Relaxed structures from a DFT study of B on Hf's site in HfSiO4 (I41/amd)

They can include metastable forms and reference structures, such as a clean host or a free molecule. Learned potentials proposed many of the starting structures, and made any amorphous part.

A periodic cell (BHf15O64Si16, charge +1, net moment 2 μB), relaxed in DD-RSH-CAM with forces of up to 0.13 eV/Å left:
96
Lattice="6.5812 -6.5812 5.9708 6.5812 6.5812 5.9708 -6.5812 -6.5812 5.9708" pbc="T T T"
O -1.223 -1.606 2.654
O 1.188 -1.619 2.676
Si -0.03 -1.613 3.741
Hf 3.311 1.657 3.731
O 3.231 -2.871 4.148
O 3.267 -0.434 4.144
O -0.06 -2.825 4.808
O -0.057 -0.4 4.796
Si 3.132 -1.648 5.17
Hf -0.002 -4.944 5.264
O -4.502 -4.914 5.629
O -2.095 -4.942 5.64
O 2.109 -4.948 5.646
O 4.535 -4.891 5.649
O 2.097 1.634 5.63
O 4.53 1.588 5.673
O 4.458 -1.686 6.227
O 2.003 -1.63 6.279
Si -3.291 -4.946 6.719
Si 3.314 -4.921 6.718
Hf -0.061 -1.632 6.718
Si 3.295 1.626 6.712
Hf 6.577 4.943 6.75
O 6.835 -3.603 7.011
O 6.59 -6.039 7.101
O -0.011 -3.726 7.106
O -0.003 -6.139 7.171
O 6.604 0.448 7.21
O 6.574 2.891 7.16
O -3.287 -6.15 7.793
O 3.314 -6.115 7.81
O -3.306 -3.744 7.802
O 3.322 -3.685 7.753
O 3.311 0.408 7.778
O 3.287 2.83 7.785
Hf -3.288 -8.243 8.202
Hf 3.274 -8.233 8.195
Si 0.008 -4.906 8.208
Si 6.649 -4.826 8.167
Hf 3.323 -1.647 8.302
Si 6.58 1.759 8.276
O 1.203 -8.259 8.612
O -1.221 -1.663 8.625
O 1.189 -1.657 8.623
O -1.214 -8.319 8.683
O 5.247 -1.626 8.826
O 7.895 -1.637 8.832
O 5.407 -4.788 9.192
O -1.207 -4.86 9.266
O 7.814 -4.876 9.265
O 1.233 -4.846 9.255
O 5.359 1.658 9.291
O 7.792 1.687 9.307
Si 0.021 -8.145 9.704
Hf 3.296 -4.928 9.695
Si -0.01 -1.694 9.687
Si 6.567 -1.615 9.702
Hf 3.289 1.624 9.697
Hf 9.863 1.628 9.698
O 3.286 -9.457 10.09
O 3.199 -7.039 10.146
O 3.218 -2.871 10.164
O 9.941 -2.862 10.167
O 3.207 -0.433 10.167
O 9.95 -0.427 10.159
O 0.01 -6.866 10.597
O 0.186 -9.396 10.847
O -0.009 -2.854 10.797
O 6.579 -2.824 10.82
O -0.013 -0.483 10.774
O 6.577 -0.413 10.824
Hf -0.013 -11.671 11.107
Hf 0.009 -4.935 11.14
Si 3.238 -8.276 11.169
Hf 6.585 -4.887 11.181
Si 3.266 -1.653 11.221
Si 9.893 -1.641 11.219
O 2.052 -4.974 11.646
O 4.477 -4.955 11.58
B 0.802 -9.286 12.089
O 1.928 -8.528 12.205
O 4.36 -8.214 12.302
O 2.071 -1.647 12.308
O 4.474 -1.649 12.294
O 8.681 -1.635 12.281
O 11.088 -1.63 12.301
Si 3.286 -4.965 12.683
Hf 6.579 -1.647 12.673
O 6.55 -6.142 13.092
O 6.583 -3.737 13.092
O 3.248 -6.171 13.762
O 3.303 -3.759 13.761
Si 6.576 -4.94 14.154
Hf 3.232 -8.249 14.271
O 7.774 -4.969 15.241
O 5.382 -4.931 15.254
